Experiment gives unstrained ZrNi2Si2 (I4/mmm) a volume of 13.61 Å³/atom (diffraction). When tetragonal ZrNi2Si2 [I4/mmm] ((110) in-plane biaxial strain of -1.5%) is calculated with PET-OMat-S (machine-learned potential), the volume is 13.6 Å³ per atom.

We ran rigid-ion Morse (force field) on LiNbO3-type ZnTiO3 [R3c] (+0.8% uniaxial strain along [1-100]) and found that its volume is 10.2 Å³ per atom.